Q: What does r²SCAN+U give for PrNiO3 (Pnma) (remark: 4f moments left out)?
A: The highest magnetic moment on any atom is 1.42 Bohr magnetons, the saturation magnetization is 0.21 T, the Fermi-level spin polarization magnitude is 100 % and the energy advantage of parallel spin alignment over the best alternative arrangement is 39 meV per magnetic atom.

Task: estimate the r²SCAN result for OsMnCa<sub>2</sub>O<sub>6</sub> (P2<sub>1</sub>/c).
Answer: highest magnetic moment on any atom 3.07 Bohr magnetons, saturation magnetization 0.10 T, Fermi-level spin polarization magnitude 99 % and energy advantage of parallel spin alignment over the best alternative arrangement -63 meV per magnetic atom

In experiments on Fe2Sr2O5 (Pnma), the ordered moment is 4.5 μB (for Fe, 77 K).
Q: What does r²SCAN+U give for Fe<sub>2</sub>Sr<sub>2</sub>O<sub>5</sub> (P4/mmm)?
A: The highest magnetic moment on any atom is 3.71 Bohr magnetons, the saturation magnetization is 0.00 T and the energy advantage of parallel spin alignment over the best alternative arrangement is -316 meV per magnetic atom.

Q: What does PBE give for ReCaBa<sub>2</sub>O<sub>6</sub> (I4/m)?
A: The highest magnetic moment on any atom is 0.27 Bohr magnetons, the saturation magnetization is 0.00 T, the Fermi-level spin polarization magnitude is 0.0 % and the energy advantage of parallel spin alignment over the best alternative arrangement is -1 meV per magnetic atom.

Q: What does r²SCAN give for NiPbCs<sub>2</sub>Br<sub>6</sub> (P-6m2)?
A: The highest magnetic moment on any atom is 1.56 Bohr magnetons, the saturation magnetization is 0.00 T and the energy advantage of parallel spin alignment over the best alternative arrangement is -2 meV per magnetic atom.

Task: estimate the r²SCAN+rVV10 result for Mn<sub>7</sub>Sr<sub>4</sub>As<sub>6</sub>Se<sub>2</sub> (Cm) (remark: the magnetic order is undecided).
Answer: highest magnetic moment on any atom 4.16 Bohr magnetons, saturation magnetization 0.00 T and energy advantage of parallel spin alignment over the best alternative arrangement -283 meV per magnetic atom

Q: What does r²SCAN+U give for Th<sub>2</sub>FeLaO<sub>6</sub> (R-3m)?
A: The highest magnetic moment on any atom is 2.92 Bohr magnetons, the saturation magnetization is 0.00 T and the energy advantage of parallel spin alignment over the best alternative arrangement is -216 meV per magnetic atom.

Q: What does r²SCAN give for Zr<sub>2</sub>LuB<sub>2</sub> (P6<sub>3</sub>/mmc)?
A: The highest magnetic moment on any atom is 0.31 Bohr magnetons, the saturation magnetization is 0.15 T, the Fermi-level spin polarization magnitude is 26 % and the energy advantage of parallel spin alignment over the best alternative arrangement is 1.1 meV per magnetic atom.

Q: What does r²SCAN+U give for NiSeO<sub>3</sub>·H<sub>2</sub>O (Ama2)?
A: The highest magnetic moment on any atom is 1.71 Bohr magnetons, the saturation magnetization is 0.00 T and the energy advantage of parallel spin alignment over the best alternative arrangement is -8 meV per magnetic atom.

Q: What does r²SCAN+U give for TiFe<sub>11</sub>Ni<sub>12</sub>O<sub>32</sub> (R3m) (remark: the magnetic order is undecided)?
A: The highest magnetic moment on any atom is 3.94 Bohr magnetons, the saturation magnetization is 0.12 T, the Fermi-level spin polarization magnitude is 100 % and the energy advantage of parallel spin alignment over the best alternative arrangement is -150 meV per magnetic atom.

Q: What does r²SCAN give for CrMn<sub>3</sub>Cd<sub>2</sub>O<sub>8</sub> (R-3) (remark: the magnetic order is undecided)?
A: The highest magnetic moment on any atom is 3.28 Bohr magnetons, the saturation magnetization is 0.50 T and the energy advantage of parallel spin alignment over the best alternative arrangement is 0.0 meV per magnetic atom.

Task: estimate the r²SCAN result for NaPr2IrO6 (P21/c) (remark: 4f moments left out).
Answer: highest magnetic moment on any atom 0.83 Bohr magnetons, saturation magnetization 0.00 T and energy advantage of parallel spin alignment over the best alternative arrangement -3 meV per magnetic atom

In experiments on Cr2O3 (R-3c), the ordered moment is 2.48 μB (for Cr, spherical neutron polarimetry).
Q: What does r²SCAN+U give for Cr2O3 (P212121)?
A: The highest magnetic moment on any atom is 2.40 Bohr magnetons, the saturation magnetization is 0.00 T and the energy advantage of parallel spin alignment over the best alternative arrangement is -7 meV per magnetic atom.

Q: What does r²SCAN give for PtCo<sub>2</sub> (Cmcm)?
A: The highest magnetic moment on any atom is 2.10 Bohr magnetons, the saturation magnetization is 1.34 T, the Fermi-level spin polarization magnitude is 62 % and the energy advantage of parallel spin alignment over the best alternative arrangement is 102.3 meV per magnetic atom.

Task: estimate the r²SCAN result for TaRuNa<sub>2</sub>O<sub>6</sub> (P2<sub>1</sub>/c).
Answer: highest magnetic moment on any atom 1.35 Bohr magnetons and energy advantage of parallel spin alignment over the best alternative arrangement -173.9 meV per magnetic atom

Q: What does r²SCAN give for Nb<sub>7</sub>O<sub>12</sub> (R-3)?
A: The highest magnetic moment on any atom is 0.05 Bohr magnetons, the saturation magnetization is 0.05 T and the Fermi-level spin polarization magnitude is 10 %.

Q: What does r²SCAN give for ReOCl<sub>3</sub> (P4<sub>2</sub>/mnm) (remark: the magnetic order is undecided)?
A: The highest magnetic moment on any atom is 0.10 Bohr magnetons, the saturation magnetization is 0.03 T, the Fermi-level spin polarization magnitude is 13 % and the energy advantage of parallel spin alignment over the best alternative arrangement is 1 meV per magnetic atom.

Task: estimate the r²SCAN+U result for TaMnO<sub>2</sub>F<sub>4</sub> (P1).
Answer: highest magnetic moment on any atom 3.26 Bohr magnetons, saturation magnetization 0.00 T and energy advantage of parallel spin alignment over the best alternative arrangement -1.6 meV per magnetic atom

Q: What does r²SCAN+U+rVV10 give for CrCaB<sub>2</sub>O<sub>5</sub> (P-1)?
A: The highest magnetic moment on any atom is 3.07 Bohr magnetons, the saturation magnetization is 0.00 T and the energy advantage of parallel spin alignment over the best alternative arrangement is -20 meV per magnetic atom.

Q: What does r²SCAN+U give for V<sub>2</sub>Li<sub>3</sub>O<sub>5</sub> (C2/m)?
A: The highest magnetic moment on any atom is 1.44 Bohr magnetons, the saturation magnetization is 0.00 T and the energy advantage of parallel spin alignment over the best alternative arrangement is -21 meV per magnetic atom.

Q: What does r²SCAN give for AlRuO4 (Pnc2)?
A: The highest magnetic moment on any atom is 1.36 Bohr magnetons, the saturation magnetization is 0.00 T and the energy advantage of parallel spin alignment over the best alternative arrangement is -153 meV per magnetic atom.

Q: What does r²SCAN+U+rVV10 give for FeNiKCl<sub>6</sub> (P2<sub>1</sub>/m)?
A: The highest magnetic moment on any atom is 3.99 Bohr magnetons, the saturation magnetization is 0.00 T and the energy advantage of parallel spin alignment over the best alternative arrangement is -133 meV per magnetic atom.

Q: What does PBE give for CrEuN<sub>3</sub> (Pm-3m)?
A: The highest magnetic moment on any atom is 6.28 Bohr magnetons, the saturation magnetization is 1.28 T, the Fermi-level spin polarization magnitude is 38 % and the energy advantage of parallel spin alignment over the best alternative arrangement is 19 meV per magnetic atom.

Task: estimate the r²SCAN result for Ni3MnFe2O8 (R3m).
Answer: highest magnetic moment on any atom 3.77 Bohr magnetons, saturation magnetization 0.25 T, Fermi-level spin polarization magnitude 100 % and energy advantage of parallel spin alignment over the best alternative arrangement -154 meV per magnetic atom

Q: What does r²SCAN+U give for Mn<sub>2</sub>La<sub>3</sub>As<sub>2</sub>F<sub>7</sub> (P4mm)?
A: The highest magnetic moment on any atom is 4.26 Bohr magnetons, the saturation magnetization is 0.00 T and the energy advantage of parallel spin alignment over the best alternative arrangement is -236.5 meV per magnetic atom.

Task: estimate the r²SCAN result for Pd<sub>2</sub>LaO<sub>4</sub> (I4<sub>1</sub>/a) (remark: the magnetic order is undecided).
Answer: highest magnetic moment on any atom 0.13 Bohr magnetons, saturation magnetization 0.06 T, Fermi-level spin polarization magnitude 27 % and energy advantage of parallel spin alignment over the best alternative arrangement 4 meV per magnetic atom

Task: estimate the r²SCAN result for LiMn6Sn6 (P6/mmm).
Answer: highest magnetic moment on any atom 3.75 Bohr magnetons, saturation magnetization 0.00 T, Fermi-level spin polarization magnitude 0.0 % and energy advantage of parallel spin alignment over the best alternative arrangement -9 meV per magnetic atom

Task: estimate the r²SCAN+U result for LiFeAsO<sub>4</sub>F (P-1).
Answer: highest magnetic moment on any atom 4.06 Bohr magnetons, saturation magnetization 0.00 T and energy advantage of parallel spin alignment over the best alternative arrangement -36 meV per magnetic atom

Task: estimate the r²SCAN+U result for MoTl<sub>2</sub>LiF<sub>6</sub> (Fm-3m) (remark: the magnetic order is undecided).
Answer: highest magnetic moment on any atom 1.76 Bohr magnetons, saturation magnetization 0.24 T and energy advantage of parallel spin alignment over the best alternative arrangement 0.0 meV per magnetic atom

In experiments on Fe2BaO4 (gamma, stuffed tridymite, orthorhombic Cmc2_1, Cmc21), the ordered moment is 3.74 μB (for Fe, 300 K, neutron powder diffraction).
Task: estimate the PBE result for Fe<sub>2</sub>BaO<sub>4</sub> (I-4).
Answer: highest magnetic moment on any atom 3.20 Bohr magnetons, saturation magnetization 0.00 T and energy advantage of parallel spin alignment over the best alternative arrangement -653 meV per magnetic atom

Task: estimate the PBE result for ScCeSbH (I4/mmm).
Answer: highest magnetic moment on any atom 0.90 Bohr magnetons, saturation magnetization 0.23 T, Fermi-level spin polarization magnitude 80 % and energy advantage of parallel spin alignment over the best alternative arrangement 23 meV per magnetic atom

Task: estimate the r²SCAN+U result for NaNi3O5 (P21/m).
Answer: highest magnetic moment on any atom 1.10 Bohr magnetons, saturation magnetization 0.41 T and Fermi-level spin polarization magnitude 100 %